Task: estimate the r2SCAN+rVV10 result for a (100) slab of Rb₂CrCl₄ (dirubidium tetrachlorochromate) (space group I4/mmm, No. 139) (9.9 Å film).
Answer: work function 3.3 eV

Task: estimate the MACE-MPA-0 (machine-learned potential) result for Cu₄Ge₂Te₅Se (space group P1, No. 1).
Answer: transverse speed of sound in a polycrystal 1.693 km/s and elastic Debye temperature 188.8 K

Q: What does r2SCAN+D3(BJ) give for a sheet of UO2F2 (space group R-3m) (2 layers)?
A: The electron affinity is 6.4 eV.

Task: estimate the PBEsol result for the (001) surface of NbPt2Pd6 (space group C2/m) (5.9 Å film).
Answer: calculated band gap 0.0 eV

Q: What does rev-vdW-DF2 give for a neutral O interstitial in AlInMgO₄ (space group Cm, No. 8) (28-atom cell, from the pure elements) (remark: doubtful: it includes the strain energy of another functional's geometry)?
A: The formation energy is 1.3 eV.

Task: estimate the r2SCAN result for Pb incorporated on the In sublattice (site 3 of 5) in Ga₂In₅P₇ (space group P1, No. 1) (1 in 10).
Answer: substitution energy 1.8 eV

Task: estimate the r2SCAN result for C incorporated on the N sublattice (site 2 of 3) in Al₅GaN₅P (space group R3, No. 146) (1 in 10).
Answer: lattice constant a 5.622 Å, lattice constant c 15.86 Å, mean distance from the doped site to its 4 nearest neighbours 1.957 Å and change in volume per atom 1.131 %

Q: What does PBEsol give for AlCd₂CuS₄ (space group I-4, No. 82)?
A: The mean electron effective mass is 0.15 electron masses.

Task: estimate the r2SCAN+SOC result for Ti₃Zr₃Ge₂Si (space group P31m, No. 157).
Answer: density of states within about 0.4 eV of the Fermi level 0.651 states/eV per atom

Task: estimate the PBEsol result for YMn6Ge6 (space group P6/mmm).
Answer: density of states within about 0.4 eV of the Fermi level 0.569 states/eV per atom, spin polarisation near the Fermi level 13.06 % and largest spin moment on one atom 2.004 μB
In the lab, it shows an ordered moment of 1.98 μB (for Mn, 2 K, neutron diffraction).

Q: What does r2SCAN give for a neutral Pt-site vacancy in Al₃PtTa₂ (space group R-3m, No. 166) (24-atom cell)?
A: The mean outward shift of the defect site's first shell of neighbours is -0.129 Å and the largest shift of a host atom is 0.161 Å.

Q: What does PBEsol give for the (100) Ag₂La₂O₅ surface (space group C2/m, No. 12) (12.3 Å film)?
A: The calculated band gap is 0.0 eV.

Q: What does HSE06 give for zinc-blende gallium(III) nitride?
A: The lattice constant a is 4.493 Å, the density is 6.131 g/cm³, the mean distance to the nearest neighbour is 1.946 Å and the mean distance from Ga to its 4 nearest neighbours is 1.946 Å.
Experimentally, GaN (F-43m) has a = 4.52 Å (cubic, 300 K) and a density of 6.095 g/cm³ (zincblende).

Task: estimate the r2SCAN result for CsNaHgF6 (space group P312).
Answer: density of states within about 0.4 eV of the Fermi level 0.621 states/eV per atom

Q: What does r2SCAN give for Te incorporated on the P sublattice (site 2 of 4) in Al₇InP₄As₄ (space group Pm, No. 6) (1 in 16) (remark: doubtful)?
A: The substitution energy is 1.7 eV.

Q: What does PBEsol give for Be substituting for Fe in MnFe2Si (space group Fm-3m) (6.25% Be)?
A: The density of states within about 0.4 eV of the Fermi level is 0.775 states/eV per atom, the net spin moment of the cell is 24 μB and the largest spin moment on one atom is 2.437 μB.